Simulation summary

Crystal; Symmetry; System; experimental value; Theory; Remark; Result
SrSnF4; #129; -; -; DFT (r2SCAN); -; "density 4.91 g/cm³; energy above competing phases 27 meV/atom; cohesive energy 4.74 eV/atom"
CaCdPb2; P4/mmm; -; -; DFT-PBEsol; -; volume 28 Å³/atom
ZrTiO4; Pc; -; ZrTiO4 (zirconium titanate, Zr/Ti disordered, Pbcn): highest zone-centre phonon 790 cm⁻¹ (powder, Raman spectroscopy); DFT (r2SCAN); without LO-TO splitting; top optical phonon 875 cm-1
AgScF4; #14; -; -; r2SCAN+rVV10; -; net moment 0.0 μB/atom
NiTiTe5; #63; no spin; -; r2SCAN+rVV10; -; volume 26 Å³/atom
La4SnSe3; #221; -; -; r2SCAN+rVV10; -; energy of formation -1.9 eV/atom
CoSc(BO3)2; R32; -; -; r2SCAN+rVV10; -; net moment 0.0 μB/atom
ScTiRhPd; #216; -; -; DFT (r2SCAN); -; calculated band gap 0.0 eV
PtInAl; #166; wavelength: 633, thickness: 10; -; PBEsol, from the optical spectrum; -; plasma energy of the free electrons 7.49 eV
YZr2S4; C2/m; -; -; r2SCAN, for the best-conducting or the mean polarisation; -; energy of the lowest plasmon for the best-conducting or the mean polarisation 2.36 eV
AgC2O2; #12; -; -; DFT (r2SCAN); -; electronic permittivity by r2SCAN 4.01
CaIn2P2; P63/mmc; -; -; r2SCAN, without spin-orbit coupling; -; mean electron mass 0.29 m_e